Compound  Symmetry  Functional  Result  observed
L10 iron platinum  -  r²SCAN  formation energy from the elements -0.34 eV/atom  formation enthalpy = -45.9 kJ/mol (give or take 0.02)
RbSbO3  R-3  HSE  computed VBM–CBM gap 4.56 eV  -